{"compound": "amorphous InGaZnO4 (cooled at 270 K/ps)", "system": "O atom (neighbours Ga at 1.82 Å (which has 3 O), Ga at 1.95 Å (5 O), In at 2.12 Å (5 O); 2.63 Å from the defect) at an O vacancy holding two H (charge 0; as two H on metals; the missing O was bonded to 2 Ga and 1 Zn; nearest metals Zn at 1.8 Å, Ga at 2.0 Å, Ga at 2.2 Å, In at 3.6 Å and Zn at 3.7 Å)", "method": "r2SCAN", "remark": "not checked against measurements; a learned potential made the glass; includes a lasting rearrangement of the glass; with the core hole its sign may differ", "O 1s binding energy shift in the initial-state approximation, relative to the O mean in the pristine film [eV]": -0.14, "change in the atom's initial-state O 1s binding energy on introducing the defect [eV]": -1.01}
{"compound": "AlH⁻ formation from gaseous AlH(PH₃) by electron-induced dipolar dissociation with loss of PH₃⁺", "method": "CCSD(T)//ωB97X-D3(BJ)", "remark": "not checked against measurements", "thermochemical threshold at 0 K [eV]": 9.82}
{"compound": "CsCl-type YTl", "space_group": "Pm-3m", "method": "RPBE", "a-axis length [Å]": 3.848, "measured": "a = 3.751 Å (diffraction)"}
{"compound": "gas-phase dissociative ionization e⁻ + MoCpH2 → MoCpH⁺ + H + 2 e⁻", "method": "B2GP-PLYP-D3(BJ)//ωB97X-D3(BJ)", "remark": "not checked against measurements", "thermochemical threshold at 0 K [eV]": 8.99}
{"compound": "dissociative electron capture by OsH to give Os + H⁻ in the gas phase", "method": "r2SCAN-D4//ωB97X-D3(BJ)", "remark": "not checked against measurements", "thermochemical threshold at 0 K [eV]": 2.09}
{"compound": "AlFI₂ adsorbate on Al₃Ta(110), Al-terminated", "method": "r2SCAN+rVV10//rev-vdW-DF2", "remark": "the same calculation in rev-vdW-DF2 missed its lab check on binding energies", "harmonic free energy of adsorption at 10 Pa and 200 °C [eV]": -1.45, "harmonic free energy of adsorption at 10 Pa and 300 °C [eV]": -1.18, "harmonic free energy of adsorption at 10 Pa and 400 °C [eV]": -0.90}
{"compound": "Si–N bond rupture upon HF attack on the silicon nitride model compound Si(NH₂)₃-N(SiH₃)₂ in aqueous media", "system": "3 further explicit waters, etchant at 1 mol/L, associative path", "method": "ωB97M-V/C-PCM//B3LYP-D4", "remark": "this method missed its lab check; probably overstates the barrier, as another protonated group would leave first; ωB97M-V's Si-N barriers are far below those from measured etch rates", "maximum Gibbs energy rise from the reactants or any on- or off-path minimum to a later transition state at 25 °C [kJ mol⁻¹]": 77.1, "common logarithm of the transition-state theory (TST) rate per bond per second in 1 molar etchant at 25 °C": -0.7}
{"compound": "wurtzite-type AlN with scandium substituted on 33.3% of the cation sites", "system": "(0001) film at -1% biaxial strain, one quasi-random Al32Sc16N48 cell", "method": "r2SCAN", "remark": "the same calculation in r2SCAN+rVV10 missed its lab check", "electromechanical coupling factor kt² [%]": 14.1}
{"compound": "COH adsorbate on Mo₅Si₃(110), Si-terminated", "method": "optB88-vdW//rev-vdW-DF2", "remark": "the same calculation in rev-vdW-DF2 missed its lab check", "formation energy relative to CH₄(g), H₂O(g) and H₂(g) [eV]": 1.37}
{"compound": "gaseous NMe3", "system": "name: trimethylamine", "method": "ωB97M-V without VV10//ωB97X-D3(BJ)", "dipole moment [D]": 0.57, "static electronic polarizability (αxx + αyy + αzz)/3 [Å³]": 7.69}
{"compound": "non-crystalline Ga-Zn oxide of metal composition Ga:Zn = 2:1", "system": "Ga atom (neighbours O at 1.82, 1.84 and 1.85 Å; nearest metal Ga at 2.75 Å; 1.92 Å from the defect) with the most spin in its sphere at an O vacancy holding one H (charge 0; as H on metal; the missing O was bonded to 3 Ga; nearest metals Ga at 1.6 Å, Ga at 1.9 Å, Ga at 2.1 Å, Ga at 3.6 Å and Ga at 3.6 Å)", "method": "HSE06 on r2SCAN geometries", "remark": "a learned potential made the glass; this form is never the stable one in HSE06", "spin-up minus spin-down s-electron count in the atomic PAW sphere [electrons]": 0.070, "np↑ − np↓ within the atomic PAW sphere [electrons]": 0.092, "d contribution to the atomic spin moment inside the PAW sphere [electrons]": 0.015}
{"compound": "post-reactive complex for Rh(CH₂CHCH₂)₃ + SiH₂Cl₂ → Rh(CH₂CHCH₂)₂Cl + SiH₂ClCH₂CHCH₂ (ligand exchange, gas phase)", "system": "singlet", "method": "PBE0-D3(BJ)//ωB97X-D3(BJ)", "remark": "not checked against measurements", "ΔH(298 K) relative to separated reactants [kJ mol⁻¹]": -21.2}